Relaxed structures from a DFT study of interstitial Mn in Te (P3121)

They can include metastable forms and reference structures, such as a clean host or a free molecule. Learned potentials proposed many of the starting structures, and made any amorphous part.

A periodic cell (MnTe54, charge +1, atomic moments summing to 3.8 μB), relaxed in r2SCAN+rVV10:
55
Lattice="-13.4167 0 0 -6.7084 -11.6192 0 -6.7084 3.8731 11.8911" pbc="T T T"
Te -9.569 -8.817 0.008
Te -5.115 -8.833 0.008
Te -11.772 -4.933 0.02
Te -7.337 -4.927 0.005
Te -9.536 -1.022 0.017
Te -0.636 -1.047 0.01
Te -14.026 -8.915 0.074
Te -16.14 -4.88 0.167
Te -16.749 -7.822 2.005
Te -12.245 -7.712 1.979
Te -7.773 -7.728 1.979
Te -9.968 -3.775 2.048
Te -5.556 -3.844 1.978
Te -12.258 0.035 1.983
Te -7.747 0.038 1.982
Te -3.308 0.017 1.963
Te -14.386 -3.76 2.136
Te -18.488 -6.709 3.93
Te -9.526 -6.683 3.938
Te -14.017 -6.637 3.904
Te -7.289 -2.842 3.942
Te -14.022 1.085 3.925
Te -9.572 1.062 3.908
Te -5.051 1.062 3.918
Te -16.257 -2.754 3.99
Te -11.755 -2.76 3.957
Te -18.51 -8.792 5.938
Te -9.539 -8.781 5.941
Te -14.03 -8.718 5.888
Te -20.711 -4.976 5.934
Te -11.842 -4.926 5.939
Te -18.445 -1.087 5.901
Te -9.62 -1.114 5.86
Te -14.05 -1.036 5.95
Te -16.269 -4.898 5.974
Te -7.691 0.069 7.653
Te -18.836 -3.919 7.833
Te -21.163 -7.724 7.928
Te -16.704 -7.664 7.885
Te -12.254 -7.696 7.906
Te -10.066 -3.861 7.905
Te -16.656 -0.027 7.877
Te -12.262 0.006 7.915
Te -14.447 -3.848 7.953
Te -9.453 1.064 9.719
Te -20.748 -3.103 9.781
Te -18.425 1.059 9.848
Te -22.94 -6.693 9.88
Te -18.457 -6.707 9.868
Te -14.015 -6.685 9.867
Te -16.235 -2.844 9.881
Te -11.756 -2.818 9.904
Te -14.007 1.045 9.875
Mn -20.812 -0.427 10.414
Te -11.789 2.808 11.877

A periodic cell (MnTe54, charge +2, atomic moments summing to 4.5 μB), relaxed in r2SCAN+rVV10:
55
Lattice="-13.4167 0 0 -6.7084 -11.6192 0 -6.7084 3.8731 11.8911" pbc="T T T"
Te -2.923 -4.987 0.006
Te -11.792 -4.941 0.041
Te -7.367 -4.946 0.028
Te -9.516 -1.066 0.049
Te -5.103 -1.074 0.041
Te -18.494 -8.851 0.059
Te -14.017 -8.84 0.084
Te -9.604 -8.836 0.06
Te -14.015 -1.07 0.054
Te -9.899 -3.951 1.943
Te -14.541 -3.876 1.931
Te -16.724 -7.758 2.02
Te -7.756 -7.81 2.014
Te -12.183 -7.748 2.014
Te -5.607 -3.899 2.015
Te -12.196 -0.026 2.027
Te -7.731 0.012 2.042
Te -3.313 0.006 2.018
Te -16.284 -2.815 3.917
Te -11.571 -2.817 3.945
Te -14 -6.76 3.962
Te -9.49 -6.788 3.969
Te -18.479 -6.744 3.983
Te -7.322 -2.848 3.983
Te -13.972 1.016 3.956
Te -5.061 1.038 3.987
Te -9.5 1.06 3.987
Mn -13.919 -3.859 5.089
Te -22.963 -8.858 6.002
Te -18.506 -8.846 5.994
Te -14.008 -8.818 6.029
Te -20.77 -4.962 6.005
Te -18.519 -1.072 5.993
Te -14.026 -1.015 6.044
Te -9.498 -1.005 6.034
Te -16.338 -5.017 6.061
Te -11.591 -4.979 6.067
Te -21.167 -7.768 7.977
Te -16.732 -7.764 7.983
Te -12.21 -7.735 7.991
Te -19.026 -3.864 7.991
Te -16.752 -0.001 7.989
Te -12.18 -0.003 8.021
Te -7.734 0.047 7.996
Te -14.576 -3.917 8.092
Te -9.903 -3.797 8.082
Te -22.91 -6.719 9.946
Te -18.5 -6.709 9.931
Te -13.997 -6.733 9.946
Te -18.476 1.068 9.937
Te -14.001 1.057 9.915
Te -9.554 1.051 9.927
Te -20.748 -2.843 9.965
Te -16.359 -2.786 9.994
Te -11.772 -2.847 9.961

A periodic cell (MnTe54, charge +2, atomic moments summing to 4.5 μB), relaxed in r2SCAN+rVV10 with forces of up to 0.19 eV/Å left:
55
Lattice="-13.4167 0 0 -6.7084 -11.6192 0 -6.7084 3.8731 11.8911" pbc="T T T"
Mn -7.899 -10.332 1.147
Te -5.547 -3.876 1.939
Te -16.748 -7.773 1.973
Te -12.311 -7.785 1.974
Te -7.832 -7.632 1.965
Te -14.476 -3.934 1.968
Te -9.995 -3.938 1.951
Te -3.496 -0.14 2.004
Te -12.114 -0.05 2.022
Te -7.79 -0.029 1.957
Te -14.055 -6.768 3.925
Te -18.509 -6.719 3.908
Te -11.744 -2.952 3.927
Te -16.238 -2.924 3.937
Te -7.315 -2.845 3.893
Te -9.534 0.992 3.933
Te -9.618 -6.714 3.968
Te -13.914 0.941 4.014
Te -5.155 1.065 3.97
Te -22.961 -8.851 5.913
Te -14.018 -8.891 5.932
Te -18.477 -8.808 5.946
Te -16.285 -5.012 5.918
Te -11.791 -5.033 5.937
Te -7.34 -4.963 5.914
Te -9.559 -1.135 5.943
Te -5.143 -1.122 5.89
Te -14.029 -1.214 5.976
Te -21.165 -7.758 7.9
Te -16.715 -7.771 7.921
Te -12.147 -7.833 7.875
Te -18.984 -3.89 7.885
Te -14.456 -3.919 7.87
Te -9.989 -3.92 7.91
Te -16.716 -0.074 7.852
Te -12.214 -0.056 7.898
Te -7.76 -0.061 7.913
Te -16.223 -2.738 9.719
Te -13.946 -6.825 9.8
Te -18.507 -6.714 9.844
Te -11.777 -2.859 9.832
Te -18.433 0.944 9.838
Te -13.993 1.045 9.813
Te -22.943 -6.754 9.852
Te -20.74 -2.873 9.854
Te -9.516 0.965 9.87
Te -11.802 -4.966 11.847
Te -16.423 -4.821 11.768
Te -14.014 -1.031 11.819
Te -11.906 2.74 11.786
Te -20.78 -4.989 11.866
Te -22.989 -1.136 11.879
Te -18.499 -1.14 11.852
Te -20.685 2.687 11.856
Te -16.269 2.759 11.867

A periodic cell (MnTe54, charge +1, atomic moments summing to 3.8 μB), relaxed in r2SCAN+rVV10 with forces of up to 0.12 eV/Å left:
55
Lattice="-13.4167 0 0 -6.7084 -11.6192 0 -6.7084 3.8731 11.8911" pbc="T T T"
Te -14.089 -8.832 0.039
Te -11.846 -4.958 0.025
Te -16.289 -4.945 0.028
Te -14.047 -1.14 0.016
Te -5.172 -1.099 0.028
Te -9.605 -1.065 0.062
Te -7.73 -7.706 1.739
Te -12.177 -0.082 1.919
Te -16.694 -7.811 1.96
Te -12.296 -7.783 1.999
Te -14.496 -3.889 2.014
Te -5.579 -3.862 1.995
Te -10.041 -3.817 1.969
Te -7.779 -0.016 2.04
Te -3.396 -0.029 1.996
Te -9.491 -6.706 3.803
Te -18.46 -6.729 3.933
Te -14.083 0.731 3.873
Te -14.043 -6.744 3.956
Te -16.275 -2.865 3.969
Te -11.792 -2.859 3.953
Te -7.338 -2.856 3.959
Te -9.565 0.994 3.967
Te -5.084 1.014 3.997
Mn -20.864 -8.213 4.489
Te -18.52 -8.845 5.995
Te -14.082 -8.837 5.981
Te -11.827 -4.968 5.958
Te -7.374 -4.962 5.988
Te -16.28 -4.94 5.995
Te -18.571 -1.131 5.986
Te -9.604 -1.105 5.985
Te -22.878 -8.778 6.15
Te -14.072 -1.214 6.055
Te -10.056 -3.894 7.936
Te -12.305 -7.751 7.956
Te -16.713 -7.694 8.022
Te -18.999 -3.88 7.963
Te -14.492 -3.874 7.962
Te -16.79 -0.115 7.985
Te -12.286 -0.005 7.952
Te -7.806 -0.024 7.958
Te -21.125 -7.663 8.116
Te -14.039 -6.751 9.918
Te -18.495 -6.678 9.938
Te -16.321 -2.852 9.887
Te -20.767 -2.84 9.906
Te -11.798 -2.85 9.893
Te -18.528 0.997 9.91
Te -9.567 1.019 9.912
Te -14.052 1.077 9.877
Te -23.002 -6.668 9.97
Te -16.365 -5.028 11.836
Te -25.194 -5.001 11.879
Te -14.067 -1.002 11.864

A periodic cell (MnTe54, charge +1, atomic moments summing to 3.8 μB), relaxed in r2SCAN+rVV10 with forces of up to 0.17 eV/Å left:
55
Lattice="-13.4167 0 0 -6.7084 -11.6192 0 -6.7084 3.8731 11.8911" pbc="T T T"
Te -18.522 -8.847 0.019
Te -14.042 -8.807 0.005
Te -9.594 -8.813 0.013
Te -16.279 -4.955 0.025
Te -7.38 -4.966 0.035
Te -11.825 -4.944 0.022
Te -5.14 -1.072 0.002
Te -12.202 -0.042 1.853
Te -7.769 -0.049 1.936
Te -16.714 -7.742 1.976
Te -12.257 -7.722 1.993
Te -7.807 -7.672 1.965
Te -14.506 -3.863 2.006
Te -10.023 -3.862 1.98
Te -5.532 -3.896 1.987
Te -3.363 -0.03 1.978
Te -13.976 1.011 3.789
Te -14.021 -6.67 3.936
Te -9.561 -6.676 3.933
Te -18.474 -6.635 3.879
Te -16.302 -2.856 3.939
Te -7.302 -2.875 3.937
Te -11.815 -2.815 3.917
Te -5.081 1.03 3.944
Te -9.493 1.058 3.924
Mn -11.907 0.311 5.424
Te -9.575 -8.803 5.94
Te -14.014 -8.762 5.969
Te -18.512 -8.583 6.04
Te -16.283 -4.941 5.967
Te -11.823 -4.911 5.953
Te -7.341 -4.948 5.955
Te -14.026 -1.105 6.016
Te -9.51 -1.057 6.001
Te -5.11 -1.055 5.968
Te -12.221 -7.708 7.915
Te -18.955 -3.87 7.935
Te -10.033 -3.864 7.943
Te -16.726 0.023 7.948
Te -21.256 -7.733 7.95
Te -16.616 -7.695 8.025
Te -14.505 -3.917 7.97
Te -7.691 0.077 8.016
Te -12.141 -0.032 8.201
Te -22.994 -6.7 9.899
Te -18.471 -6.686 9.906
Te -14.029 -6.702 9.867
Te -16.275 -2.853 9.899
Te -11.788 -2.879 9.928
Te -20.714 -2.839 9.892
Te -18.488 1.048 9.891
Te -14.078 1.055 9.949
Te -9.469 1.072 9.947
Te -7.348 2.756 11.848
Te -16.284 2.761 11.881

A periodic cell (MnTe54, atomic moments summing to 4.5 μB), relaxed in r2SCAN+rVV10 with forces of up to 0.17 eV/Å left:
55
Lattice="-13.4167 0 0 -6.7084 -11.6192 0 -6.7084 3.8731 11.8911" pbc="T T T"
Te -9.601 -8.804 0.028
Te -13.916 -8.648 0.031
Te -16.301 -5.001 0.046
Te -7.336 -4.965 0.031
Te -5.154 -1.041 0.026
Te -11.77 -4.905 0.053
Mn -16.375 -9.825 0.873
Te -7.674 -7.735 2.045
Te -5.529 -3.862 2.01
Te -14.469 -3.802 2.014
Te -9.959 -3.796 2.021
Te -12.357 0.023 1.976
Te -3.31 0.026 2.006
Te -7.732 0.136 2.125
Te -11.981 -7.593 2.178
Te -16.438 -7.492 2.273
Te -18.544 -6.727 3.979
Te -9.434 -6.682 3.995
Te -7.273 -2.878 3.981
Te -16.263 -2.832 3.958
Te -11.73 -2.819 3.972
Te -14.077 1.043 3.962
Te -5.038 1.063 3.994
Te -13.756 -6.564 4.055
Te -9.548 1.097 4.087
Te -22.983 -8.802 6.001
Te -18.57 -8.813 5.978
Te -14.023 -8.754 5.988
Te -20.736 -4.992 5.967
Te -11.771 -4.963 5.957
Te -16.308 -4.933 5.953
Te -18.52 -1.058 5.987
Te -9.583 -1.091 6.015
Te -14.076 -1.044 5.958
Te -21.074 -7.714 7.946
Te -16.693 -7.727 7.978
Te -12.279 -7.722 7.991
Te -14.483 -3.859 7.962
Te -18.904 -3.812 7.976
Te -9.948 -3.85 7.973
Te -12.237 0.024 7.963
Te -7.761 0.038 7.969
Te -16.681 0.058 7.967
Te -23.02 -6.653 9.783
Te -14.265 -6.824 9.853
Te -18.52 -6.698 9.902
Te -11.746 -2.901 9.919
Te -16.223 -2.837 9.92
Te -20.693 -2.748 9.877
Te -14.004 1.026 9.91
Te -9.614 0.967 9.917
Te -18.485 1.05 9.91
Te -12.037 -5.12 11.744
Te -7.519 2.702 11.835
Te -16.328 2.932 11.875

A periodic cell (MnTe54, atomic moments summing to 4.4 μB), relaxed in r2SCAN+rVV10 with forces of up to 0.15 eV/Å left:
55
Lattice="-13.4167 0 0 -6.7084 -11.6192 0 -6.7084 3.8731 11.8911" pbc="T T T"
Te -9.537 -8.805 0.006
Te -5.119 -8.775 0.022
Te -16.271 -4.949 0.043
Te -7.277 -4.942 0.012
Te -5.066 -1.069 0.027
Te -14.008 -1.057 0.05
Te -7.693 -7.721 1.914
Te -10.077 -3.811 1.871
Te -12.194 0.229 1.935
Te -12.277 -7.759 1.957
Te -16.71 -7.662 1.971
Te -14.435 -3.792 1.978
Te -5.502 -3.829 1.997
Te -3.284 0.027 1.998
Te -7.784 0.056 1.991
Mn -11.598 -5.258 3.754
Te -11.775 -2.581 3.836
Te -18.444 -6.643 3.928
Te -16.198 -2.793 3.94
Te -7.28 -2.82 3.948
Te -13.963 1.128 3.91
Te -13.985 -6.778 3.986
Te -5.04 1.025 3.974
Te -9.511 1.088 3.951
Te -9.34 -6.831 4.059
Te -13.971 -1.022 5.931
Te -18.489 -8.776 5.956
Te -20.675 -4.909 5.987
Te -16.221 -4.903 5.972
Te -9.654 -1.198 5.968
Te -18.496 -1.1 5.958
Te -14.107 -9.1 6.095
Te -22.956 -8.954 6.074
Te -11.891 -5.202 6.404
Te -16.715 -7.728 7.945
Te -7.84 -0.091 7.94
Te -12.216 0.041 7.928
Te -12.317 -8.005 8.024
Te -21.155 -7.735 7.96
Te -18.905 -3.822 7.951
Te -14.484 -3.803 7.984
Te -9.995 -3.801 7.952
Te -16.718 0.003 7.951
Te -18.465 -6.657 9.886
Te -14.013 -6.732 9.914
Te -22.911 -6.611 9.864
Te -20.724 -2.759 9.868
Te -16.269 -2.75 9.909
Te -11.767 -2.729 9.906
Te -9.527 1.05 9.919
Te -18.555 1.089 9.852
Te -13.974 1.076 9.883
Te -18.599 -1.094 11.84
Te -20.77 -4.941 11.871
Te -16.257 2.898 11.883

A periodic cell (MnTe54, charge -1, atomic moments summing to 2.5 μB), relaxed in r2SCAN+rVV10 with forces of up to 0.14 eV/Å left:
55
Lattice="-13.4167 0 0 -6.7084 -11.6192 0 -6.7084 3.8731 11.8911" pbc="T T T"
Te -9.561 -8.743 0.02
Te -7.293 -4.915 0.028
Te -5.074 -1.05 0.012
Te -12.139 -7.751 1.842
Te -14.337 -3.786 1.769
Te -16.796 -7.812 1.94
Te -9.975 -3.847 1.945
Te -3.284 0.171 1.94
Te -7.73 -7.666 2.014
Te -5.484 -3.839 2.005
Te -7.786 0.026 1.977
Te -12.226 0.093 1.965
Te -14.209 -7.159 3.727
Te -16.037 -2.754 3.802
Te -9.553 -6.622 3.925
Te -11.761 -2.797 3.886
Te -7.253 -2.818 3.946
Te -13.99 1.092 3.919
Te -5.056 1.104 3.922
Te -18.461 -6.751 3.963
Te -9.55 0.922 3.981
Mn -14.315 -4.656 4.391
Te -12.033 -5.015 5.78
Te -9.579 -8.742 5.932
Te -14.05 -1.081 5.934
Te -18.45 -1.049 5.928
Te -18.553 -8.935 5.974
Te -20.706 -4.909 5.968
Te -14.15 -9.131 6.076
Te -9.597 -1.288 6.052
Te -16.19 -5.091 6.169
Te -12.357 -7.707 7.844
Te -21.203 -7.678 7.923
Te -12.251 0.014 7.929
Te -16.69 0.06 7.899
Te -16.745 -7.948 7.981
Te -18.858 -3.826 7.951
Te -14.355 -3.809 8.022
Te -9.91 -3.812 8.008
Te -7.754 -0.096 7.979
Te -14.075 -6.664 9.82
Te -22.96 -6.585 9.841
Te -18.442 1.095 9.844
Te -18.475 -6.721 9.874
Te -20.595 -2.762 9.874
Te -11.73 -2.778 9.856
Te -16.188 -2.736 9.905
Te -9.549 0.987 9.884
Te -13.982 1.093 9.885
Te -20.697 -4.991 11.834
Te -18.457 -1.108 11.803
Te -7.309 2.912 11.84
Te -11.9 -4.943 11.855
Te -22.989 -1.17 11.879
Te -16.255 2.846 11.875

A periodic cell (MnTe54, charge -1, atomic moments summing to 2.5 μB), relaxed in r2SCAN+rVV10 with forces of up to 0.18 eV/Å left:
55
Lattice="-13.4167 0 0 -6.7084 -11.6192 0 -6.7084 3.8731 11.8911" pbc="T T T"
Te -11.846 -5.029 0.007
Te -13.99 -1.075 0.044
Te -9.655 -1.123 0.019
Te -5.059 -1.099 0.033
Te -18.466 -8.809 0.079
Te -16.217 -4.945 0.068
Te -12.376 -7.843 1.931
Te -7.652 -7.755 1.88
Te -10.032 -3.61 1.859
Te -16.619 -7.693 2.041
Te -5.484 -3.857 1.972
Te -14.405 -3.843 2.047
Te -7.84 0.044 1.972
Te -3.28 0 2.015
Te -12.171 0.122 2.003
Te -9.742 -6.52 3.339
Te -7.299 -2.791 3.844
Te -18.425 -6.629 3.941
Te -11.713 -2.735 3.896
Te -13.962 1.109 3.938
Te -13.983 -6.776 3.982
Te -16.18 -2.822 3.982
Te -5.076 0.954 3.968
Te -9.546 1.074 3.955
Mn -9.366 -6.463 5.828
Te -7.252 -4.877 5.829
Te -23.08 -9.032 5.965
Te -14.081 -8.961 6.002
Te -18.478 -8.741 5.972
Te -16.203 -4.928 6.002
Te -18.507 -1.219 6.048
Te -9.596 -1.151 5.979
Te -13.963 -1.045 5.965
Te -11.621 -5.071 6.085
Te -21.385 -7.654 7.92
Te -12.19 0.035 7.946
Te -7.772 0.002 7.945
Te -12.241 -7.89 7.997
Te -16.668 -7.716 7.96
Te -14.358 -3.864 7.987
Te -16.712 -0.143 8.02
Te -18.777 -3.805 8.134
Te -9.865 -3.711 8.052
Te -18.432 -6.688 9.909
Te -13.971 -6.746 9.915
Te -23.096 -6.627 9.888
Te -20.638 -2.801 9.935
Te -16.12 -2.826 9.929
Te -11.699 -2.757 9.941
Te -18.488 1 9.891
Te -13.956 1.007 9.904
Te -9.485 1.053 9.927
Te -20.884 -5.065 11.881
Te -16.216 -5.034 11.874
Te -14.031 -1.176 11.865

A periodic cell (MnTe54, charge -1, atomic moments summing to 2.5 μB), relaxed in r2SCAN+rVV10 with forces of up to 0.18 eV/Å left:
55
Lattice="-13.4167 0 0 -6.7084 -11.6192 0 -6.7084 3.8731 11.8911" pbc="T T T"
Te -16.311 -5.008 0.036
Te -7.267 -4.911 0.032
Te -9.652 -1.259 0.046
Te -5.079 -0.979 0.042
Te -9.516 -8.79 0.067
Te -11.806 -5.067 0.103
Te -14.088 -1.197 0.068
Te -18.341 -8.92 0.151
Te -14.486 -3.859 2.002
Te -5.489 -3.833 2.006
Te -3.261 0.038 2.025
Te -7.966 0.112 1.998
Te -7.669 -7.729 2.05
Te -16.574 -7.567 2.113
Te -10.015 -3.999 2.081
Te -12.253 -0.121 2.061
Te -12.08 -7.663 2.198
Te -13.941 -6.654 3.998
Te -9.437 -6.689 3.992
Te -18.416 -6.625 4.003
Te -11.79 -2.857 3.952
Te -7.254 -2.862 3.965
Te -16.202 -2.813 3.984
Te -13.98 1.015 3.984
Te -9.69 1.145 3.958
Te -5.026 1.059 3.978
Te -22.943 -8.9 5.942
Te -20.753 -5.044 5.922
Te -14.182 -8.918 5.952
Te -18.479 -8.794 6.04
Te -11.863 -5.015 5.962
Te -16.232 -4.941 6.02
Te -18.486 -1.102 5.987
Te -14.005 -1.066 6.002
Te -9.668 -1.106 5.97
Te -21.099 -7.733 7.845
Te -10.041 -3.596 7.81
Te -12.384 -7.821 7.895
Te -18.915 -3.844 7.923
Te -7.851 0.065 7.922
Te -16.631 -7.676 8
Te -14.424 -3.834 8.001
Te -16.707 0.009 7.973
Te -12.188 0.135 7.958
Te -23.171 -6.493 9.316
Te -20.726 -2.753 9.783
Te -11.722 -2.719 9.846
Te -13.996 -6.752 9.944
Te -18.437 -6.612 9.897
Te -16.197 -2.809 9.934
Te -18.492 0.975 9.926
Te -13.973 1.117 9.895
Te -9.557 1.095 9.909
Mn -22.774 -6.434 11.809
Te -20.669 -4.828 11.786

A periodic cell (MnTe117, charge -1, atomic moments summing to 2.5 μB), relaxed in r2SCAN+rVV10:
118
Lattice="11.1806 11.6192 5.9455 -11.1806 11.6192 -5.9455 -6.7084 11.6192 11.8911" pbc="T T T"
Te -9.993 11.59 -3.94
Te -5.006 8.714 -1.956
Te -7.254 12.635 -1.99
Te -9.531 16.506 -1.97
Te -5.078 16.56 -1.983
Te -5.065 6.618 0.025
Te -7.26 10.575 0.007
Te -9.533 14.424 0.014
Te -5.034 14.45 -0.013
Te -0.597 14.438 0.008
Te -11.799 18.254 0.017
Te -7.32 18.329 -0.026
Te -2.801 18.279 0.006
Te -0.572 22.142 0.027
Te -0.667 6.388 0.246
Te -2.729 10.471 0.23
Te -5.511 19.315 1.945
Te 3.43 3.845 1.999
Te 1.112 7.691 2.007
Te -5.504 11.62 2
Te -12.241 15.41 2.02
Te -3.255 15.445 1.982
Te -7.743 15.456 1.987
Te 1.191 15.452 1.996
Te -14.457 19.292 2
Te -10.009 19.295 1.974
Te -1 19.301 1.979
Te 3.447 19.328 1.993
Te -3.231 23.162 2.005
Te -1.07 3.7 2.064
Te -3.29 7.542 2.06
Te -0.958 11.592 2.138
Te 3.526 11.596 2.092
Te 3.871 8.858 3.937
Te -5.046 16.501 3.948
Te -7.307 20.353 3.908
Te -2.792 20.364 3.949
Te -2.864 4.834 4.004
Te -5.064 8.739 3.972
Te -0.629 8.753 4.009
Te -2.808 12.629 4.039
Te 1.725 12.632 3.992
Te -7.305 12.66 3.963
Te 6.211 12.66 4.006
Te -9.561 16.483 3.96
Te -0.588 16.5 3.984
Te 3.874 16.501 3.971
Te -11.802 20.336 3.962
Te 1.647 20.393 3.966
Te -5.034 24.246 3.952
Te -0.62 24.287 3.957
Te -11.847 18.24 5.927
Te -7.296 18.244 5.855
Te -9.598 22.105 5.859
Te -4.997 22.11 5.883
Te -7.286 26.162 5.886
Te -2.837 10.529 6.002
Te 1.661 10.538 5.967
Te 6.154 10.544 5.968
Te -7.292 10.566 5.953
Te 8.317 14.281 5.964
Te -9.54 14.414 5.96
Te -5.077 14.438 5.963
Te -0.593 14.422 5.986
Te 3.88 14.409 5.962
Te -2.794 18.286 5.959
Te 1.656 18.316 5.954
Te -13.997 22.165 5.975
Te -0.581 22.156 5.982
Te -2.823 25.973 5.983
Te -7.706 23.316 7.627
Te -5.468 19.255 7.775
Te -5.501 11.576 7.942
Te 3.436 11.583 7.934
Te -7.754 15.434 7.947
Te 5.674 15.445 7.929
Te 1.188 15.479 7.947
Te -10.004 19.249 7.897
Te 3.432 19.381 7.92
Te -3.265 23.126 7.896
Te -12.183 23.19 7.929
Te 1.174 23.227 7.941
Te -5.497 27.095 7.919
Te -10.006 27.225 7.888
Te -1.046 11.575 7.96
Te -3.301 15.459 7.953
Te -1.039 19.332 7.957
Te -7.453 19.923 9.724
Te -9.406 24.295 9.715
Te -7.286 12.614 9.926
Te -2.83 12.632 9.936
Te 1.619 12.621 9.88
Te -9.551 16.415 9.947
Te -5.098 16.481 9.937
Te -0.614 16.554 9.899
Te 3.897 16.599 9.865
Te -2.891 20.37 9.907
Te 1.646 20.42 9.902
Te -5.105 24.192 9.879
Te -0.618 24.236 9.929
Te -2.881 28.009 9.935
Te -7.287 28.145 9.901
Te -5.056 31.976 9.916
Mn -7.525 22.501 10.283
Te -5.269 22.047 11.77
Te -5.07 14.395 11.926
Te -0.577 14.484 11.897
Te -2.859 18.304 11.907
Te 1.634 18.326 11.885
Te 6.11 18.282 11.907
Te -0.597 22.174 11.936
Te -5.048 29.901 11.91
Te -2.843 25.934 11.968
Te 3.433 19.334 13.875
Te -1.076 19.363 13.877
Te 1.24 23.205 13.9
Te -1.045 27.057 13.902
Te 1.657 20.372 15.862

A periodic cell (MnTe117, atomic moments summing to 4.4 μB), relaxed in r2SCAN+rVV10:
118
Lattice="11.1806 11.6192 5.9455 -11.1806 11.6192 -5.9455 -6.7084 11.6192 11.8911" pbc="T T T"
Te -9.968 11.578 -3.966
Te -5.087 8.728 -1.967
Te -5.059 16.534 -1.957
Te -9.563 16.551 -1.951
Te -7.4 12.658 -1.883
Te -5.082 6.661 0.02
Te -0.585 6.725 -0.002
Te -7.343 10.548 0.045
Te -2.842 10.568 -0.002
Te -5.078 14.448 0.021
Te -0.619 14.405 0.002
Te -9.579 14.461 0.037
Te -11.769 18.317 0.007
Te -7.299 18.313 0.021
Te -2.831 18.359 -0.005
Te -0.565 22.211 -0.017
Te -3.283 23.316 1.947
Te -1.072 3.88 1.992
Te 3.438 3.939 2.012
Te -3.296 7.733 1.982
Te 1.218 7.734 1.968
Te -5.544 11.601 2.006
Te -1.034 11.59 1.966
Te 3.454 11.587 1.985
Te 1.165 15.43 1.987
Te -12.258 15.489 2
Te -7.786 15.489 2.007
Te -3.289 15.51 1.966
Te -14.452 19.343 1.998
Te -10.009 19.362 1.998
Te -5.512 19.393 1.979
Te -1.038 19.378 1.968
Te 3.395 19.114 2.065
Te -0.575 8.771 3.938
Te -2.82 12.64 3.937
Te -0.624 16.529 3.945
Te -5.094 16.611 3.907
Te -7.32 20.445 3.947
Te -2.814 20.512 3.874
Te -5.064 24.321 3.927
Te -0.599 24.311 3.919
Te -2.848 4.94 3.965
Te -5.092 8.77 3.96
Te 3.895 8.771 3.956
Te -7.305 12.649 3.998
Te 1.657 12.624 3.955
Te 6.106 12.678 3.951
Te 3.819 16.5 3.972
Te -9.568 16.561 3.978
Te 1.629 20.338 3.965
Te -11.821 20.417 3.975
Te -2.803 10.525 5.886
Te 1.686 10.505 5.941
Te 6.13 10.591 5.932
Te -0.599 14.451 5.925
Te 8.345 14.459 5.943
Te -5.068 14.553 5.903
Te -7.32 18.365 5.937
Te -2.908 18.401 5.898
Te -9.567 22.213 5.939
Te -5.064 22.219 5.926
Te -0.603 22.213 5.902
Te -9.552 14.45 5.964
Te 3.885 14.396 5.976
Te -11.783 18.293 5.957
Te 1.608 18.28 5.959
Mn -13.833 24.595 5.985
Te -7.302 26.067 5.953
Te -2.847 26.078 5.952
Te -14.096 21.95 6.059
Te -0.947 11.506 7.813
Te -3.329 15.872 7.771
Te -5.486 11.597 7.895
Te 3.446 11.557 7.922
Te -7.756 15.506 7.917
Te 1.182 15.504 7.882
Te 5.652 15.503 7.926
Te 3.393 19.335 7.932
Te -10.015 19.361 7.923
Te -1.081 19.407 7.888
Te -5.559 19.472 7.916
Te -7.767 23.23 7.915
Te 1.161 23.246 7.919
Te -3.281 23.255 7.906
Te -5.514 27.088 7.927
Te -12.372 23.238 7.972
Te -9.913 27.151 8.015
Te -2.831 12.948 9.299
Te -0.602 16.726 9.766
Te -5.075 16.778 9.774
Te 1.647 12.644 9.87
Te -7.242 12.667 9.881
Te -9.537 16.538 9.896
Te 3.865 16.534 9.904
Te 1.604 20.416 9.882
Te -7.347 20.465 9.915
Te -2.841 20.478 9.893
Te -9.534 24.279 9.906
Te -5.066 24.279 9.897
Te -0.615 24.298 9.903
Te -7.323 28.132 9.903
Te -2.863 28.149 9.926
Te -5.04 31.994 9.941
Te -4.993 14.58 11.841
Te -0.449 14.637 11.784
Te 1.643 18.339 11.887
Te 6.123 18.304 11.902
Te -2.794 18.377 11.87
Te -5.048 22.195 11.892
Te -0.582 22.209 11.894
Te 3.86 22.155 11.905
Te -2.84 26.048 11.916
Te -5.087 29.835 11.929
Te -1.014 19.362 13.872
Te 3.434 19.358 13.871
Te 1.203 23.254 13.865
Te -1.068 27.085 13.889
Te 1.65 20.438 15.836
